At the HSE06 level, La substituting for Sr in SrGeOSe2 (P212121) (1 in 8) shows a substitution energy of 0.58 eV. According to rev-vdW-DF2, a neutral W vacancy defect (Vac_W) (site 2 of 3) in orthorhombic intermetallic Ta2W5Mo (Pbam) (32 atoms/cell) has an electronic density of states near the Fermi level (within about 0.4 eV) of 0.572 states/eV per atom. According to HSE06, the (11-20) face of trigonal CuIO6Sr (P312) (thickness t = 10.3 Å) has a magnetic moment of 0.11 μ_B/atom. According to r2SCAN+SOC, a neutral Sc vacancy defect (Vac_Sc) (11-fold site) in rhombohedral intermetallic Sc4RuRh2Sn (R-3m) (32 atoms/cell) has an electronic density of states near the Fermi level (within about 0.4 eV) of 0.516 states/eV per atom. At the SevenNet-l3i5 (machine-learned potential) level, MnW3B8 (Pm) shows a K0 of 311 GPa. At the PBEsol level, triclinic AlAsGa3P2Sb (P1) shows an enthalpy of formation of -0.29 eV per atom. At the rev-vdW-DF2 level, the (100) face of orthorhombic Cd2HgTe3 (cadmium mercury telluride) (Cmc21) (thickness t = 13.8 Å) (remark: doubtful: it includes the strain energy of another functional's geometry) shows a surface energy per unit area of 0.29 J/m2. According to PET-MAD-S 1.6 (machine-learned potential), tetragonal intermetallic TiRh2Al (I4/mmm) has an enthalpy of formation of -1.07 eV per atom. According to r2SCAN, the (110) surface of NbRu5Si4 (P4/mmm) (6.2 Å film) (remark: doubtful) has an electronic density of states near the Fermi level (within about 0.2 eV) of 0.429 states/eV per atom. According to r2SCAN, P substituting for C (P_C) in rhombohedral MgTi2C (magnesium titanium carbide) (R3m) (site fraction 1/7) has a substitution energy of 0.50 eV. According to rev-vdW-DF2, delta-gallium selenide has a volume per atom of 25.0 Å³/atom. In experiments on it, the volume is 24.41 Å³/atom (diffraction). At the r2SCAN level, a thin film exposing the (10-11) face of hafnium diboride (HfB2) (film thickness ~15 Å) shows an electronic density of states near the Fermi level (within about 0.2 eV) of 0.168 states/eV per atom. According to r2SCAN+rVV10, orthorhombic intermetallic Pd5AgAu2 (Cmmm) has an electronic density of states near the Fermi level (within about 0.4 eV) of 1.054 states/eV per atom and a formation energy referenced to the Cmmm phases of Pd5Ag3 and Pd5Au3 of -11.91 meV per atom. According to TM, a neutral Ni vacancy in UNiO4 (Imma) (24-atom cell) has a total spin magnetic moment of the cell of 4 μ_B and a largest single-site spin moment (m_max) of 1.205 μ_B. At the PET-OMat-S (machine-learned potential) level, the neutral Sr self-interstitial (Sr_i) in tetragonal Sr2Al7Si (strontium aluminum silicide) (P-4m2) (40-atom cell, chemical potentials of the pure elements) shows a formation energy of 3.37 eV. According to PET-OMat-S (machine-learned potential), orthorhombic Sr3CaS4 (strontium calcium sulfide) (Cmmm) has a volume per atom of 26.8 Å³/atom. At the N12-SX level, monoclinic RbFeS2 (rubidium iron sulfide) (C2/m) shows a theoretical widest band gap in the vicinity of the Fermi level of 2.100 eV, a theoretical electronic gap between occupied and empty levels of 2.100 eV and a largest single-site spin moment (m_max) of 3.052 μ_B. Measurements on RbFeS2 (C2/c) find an ordered moment of 1.83 μB (for Fe, ordered moment quoted from Bronger and co-workers). According to MS-PBEl, a thin film exposing the (101) face of intermetallic Y4ZnAl (roughly 10 Å in thickness, outermost Y sites occupied by Lu) has an electronic density of states near the Fermi level (within about 0.2 eV) of 1.065 states/eV per atom. According to HSE06, tetragonal YbCuSb2 (ytterbium copper antimonide) (P4/nmm) (remark: doubtful: it includes the strain energy of another functional's geometry) has an enthalpy of formation of -0.55 eV per atom. According to HSE06, W5Mo2C7 (P-6m2) (remark: doubtful: it includes the strain energy of another functional's geometry) has an enthalpy of formation of -0.19 eV per atom. At the HSE06 level, the (101) face of tetragonal intermetallic VSn2 (I4/mcm) (thickness t = 10.3 Å) shows an electronic density of states near the Fermi level (within about 0.2 eV) of 0.426 states/eV per atom. According to HISS, the (100) surface of Rb2MnHgCl6 (Fm-3m) (10.8 Å film) (remark: not the ground state; doubtful: it includes the strain energy of another functional's geometry) has a surface energy per unit area of 0.21 J/m2. At the r2SCAN level, hexagonal BCNb (P-6m2) shows a volume per atom of 9.3 Å³/atom. According to r2SCAN, a neutral W vacancy defect (Vac_W) in hexagonal intermetallic WNi2 (P6/mmm) (36 atoms/cell) has an average nearest-neighbor outward relaxation at the defect site of -0.039 Å and a largest atomic shift in the host crystal of 0.155 Å.